Q: What does MS2 give for CuAu-ordered Ga₂AsP (#115)?
A: The volume is 21.8 Å^3/atom.

Task: estimate the PBEsol result for MgZnSe₂ (#156).
Answer: bulk modulus B0 55 GPa

Q: What does PBEsol give for VAs (P63/mmc)?
A: The formation enthalpy is -0.53 eV atom⁻¹.

When Cu2O (Pn-3m) at ambient pressure is measured, the C11 is 121 GPa and the C44 is 12.1 GPa (pulse-echo). When Cu2O (cuprite, Pn-3m) at ambient pressure is measured, the hole mass is 0.58 m_e. When Cu2O (cuprite, simple cubic, Pn-3m) at ambient pressure is measured, the C12 is 105 GPa (quoted earlier experiment).
Task: estimate the PBEsol result for Cu2O (Pn-3m) (at 16 GPa).
Answer: directionally averaged hole effective mass (harmonic mean) 0.209 m_e, c11 201.9 GPa, c12 201.6 GPa and c44 -14.41 GPa

Experiment gives TiCoSb (F-43m) a thermal conductivity of 24 W/(m K) (half-Heusler, 298 K).
Task: estimate the PBEsol result for half-Heusler titanium cobalt antimonide (#216).
Answer: lowest optical phonon frequency at Γ (imaginary shown as negative) 238.3 cm^-1, mean κ_lat (T = 300 K) 24.54 W/(m·K) and κl,avg (300 K, no isotope scattering) 25.10 W/(m·K)

Q: What does PBEsol give for SnGeSi₄ (#119)?
A: The lowest optical phonon frequency at Γ (imaginary shown as negative) is 75.88 cm^-1, the mean κ_lat (T = 300 K) is 29.70 W/(m·K), the lattice thermal conductivity perpendicular to the c axis at 300 K is 36.12 W/(m·K) and the κl,avg (300 K, no isotope scattering) is 33.35 W/(m·K).

Q: What does PBEsol give for TiNbWAl5 (P4/mmm)?
A: The bulk modulus B0 is 138 GPa.

Q: What does optB88-vdW give for rhombohedral antimony (+1% equibiaxial strain in (0001))?
A: The elastic strain energy is 1.791 meV/atom and the avg. in-plane stress (+ = tension) is 0.879 GPa.

Task: estimate the rigid-ion Morse (force field) result for wurtzite zinc oxide (-0.8% equibiaxial strain in (0001)).
Answer: elastic strain energy 0.905 meV/atom and avg. in-plane stress (+ = tension) -1.581 GPa

Q: What does PBEsol give for beta-cristobalite silica (#122) (+1% equibiaxial strain in (001))?
A: The lowest optical phonon frequency at Γ (imaginary shown as negative) is 116.3 cm^-1.

Task: estimate the PBE result for BAlP2 (P3m1).
Answer: computed minimum direct band gap 1.219 eV

Experimentally, unstrained BaF2 (Fm-3m) has a volume of 19.86 Å³/atom (diffraction).
Task: estimate the PET-OMat-S+D3(BJ) (machine-learned potential) result for fluorite-type barium fluoride ([001] axis strained uniaxially by -1.2%).
Answer: volume 20.2 Å^3/atom